Computed values

Q: What does HSE06 give for trigonal In2AlNP2 (space group P3m1)?
A: The theoretical band gap is 0.00 eV.

Task: estimate the PBE result for tetragonal Ti2Ta2NbNi5 (space group P4/mmm) (same cell size and shape as Ti2Ta2NbRu5).
Answer: theoretical band gap 0.00 eV

Q: What does GW (G0W0@PBEsol) give for pyrite-type ruthenium(IV) sulfide?
A: The theoretical band gap is 0.71 eV.
In experiments on it, the band gap is 1.4 eV.

Task: estimate the optB88-vdW result for monoclinic germanium(IV) oxide (space group C2/c).
Answer: theoretical band gap 3.27 eV
Experimentally, GeO2 (rutile, P42/mnm) has a band gap of 4.68 eV (10 K, optical absorption).

Task: estimate the HSE06 result for trigonal TiPI (space group P3m1).
Answer: theoretical band gap 1.24 eV

Task: estimate the PBE+D3(BJ) result for Mo4Te3S5 (space group Cm) (-1.5% biaxial strain in the (100) plane).
Answer: theoretical band gap 0.41 eV

Q: What does PBE give for trigonal ScYAl2O6 (space group P-3m1) (under an applied pressure of 2.5 GPa)?
A: The theoretical band gap is 3.92 eV.

Task: estimate the LDA result for rhombohedral In2Ga2NAs3 (space group R3m).
Answer: theoretical band gap 0.00 eV

Task: estimate the WC result for tetragonal CdHgS2 (space group P-4m2) (biaxial ε_∥ = -1.5%, (001) plane) (remark: doubtful: the gap is so narrow that the bands may be crossed or inverted).
Answer: theoretical band gap 0.13 eV

Task: estimate the HSE06 result for tetragonal Pb3Ti2SnO9 (space group P4mm) (biaxial ε_∥ = -2.4%, (001) plane).
Answer: theoretical band gap 2.64 eV

Task: estimate the rev-vdW-DF2 result for ZrMoTe4 (space group P2/m).
Answer: theoretical band gap 0.00 eV

Q: What does PBE give for tetragonal MnCoPd3Ni3 (space group P-4m2) ((001) plane strained biaxially by -3%, remaining dimensions unchanged)?
A: The theoretical band gap is 0.00 eV.

Task: estimate the HSE06 result for 8H-zinc monosulfide.
Answer: theoretical band gap 3.50 eV
In the lab, ZnS (P63mc) shows a band gap of 3.83 eV (8H).

Q: What does HSE06@PBE give for MgZn3O4 (space group P3m1) (+2% uniaxial strain along [0001])?
A: The theoretical band gap is 2.93 eV.
When Mg0.25Zn0.75O (alloy, wurtzite, P63mc) is measured, the band gap is 3.8 eV (film, 300 K, optical absorption).

Q: What does PBE give for trigonal Mg2SSe (space group P3m1)?
A: The theoretical band gap is 2.76 eV.

Task: estimate the PBE0 result for monoclinic Mn2P2S3Se3 (space group Cm) ((001) plane strained biaxially by -1.5%, remaining dimensions unchanged) (remark: doubtful: the step to a band edge, which was taken from another method's bands, may not hold here).
Answer: theoretical band gap 2.93 eV

Task: estimate the PBE result for tetragonal Ti2V2GeSi (space group P4mm) (same cell size and shape as Hf2V2GeSi).
Answer: theoretical band gap 0.00 eV

Q: What does r2SCAN give for B1-molybdenum mononitride?
A: The theoretical band gap is 0.00 eV.
In the lab, MoN (Fm-3m) shows a band gap of 0 eV (B1, a metal, no gap).

Task: estimate the PBE0 result for zinc-blende SnC (space group F-43m) (remark: doubtful: the pseudopotential, basis or grid may have caused an error).
Answer: theoretical band gap 2.70 eV

Task: estimate the HSE06 result for a freestanding sheet of YBiTa2O4S4.
Answer: theoretical band gap 2.74 eV

Task: estimate the GW (G0W0@PBE) result for LiCl (space group I4/mmm).
Answer: theoretical band gap 8.34 eV
In the lab, LiCl (phase not stated) shows a band gap of 9.4 eV (minimum gap).

Q: What does HSE06 give for rutile hafnium(IV) oxide (space group P42/mnm)?
A: The theoretical band gap is 5.75 eV.
As measured, HfO2 (phase not stated) has a band gap of 6.0 eV (gate oxide).

Q: What does PBEsol give for rhombohedral InAlSe3 (space group R32) (remark: doubtful: the gap is so narrow that the bands may be crossed or inverted)?
A: The theoretical band gap is 0.11 eV.

Q: What does GFN1-xTB (tight binding) give for GeSi2 (space group C2/m) (-1.5% biaxial strain in the (001) plane)?
A: The theoretical band gap is 0.25 eV.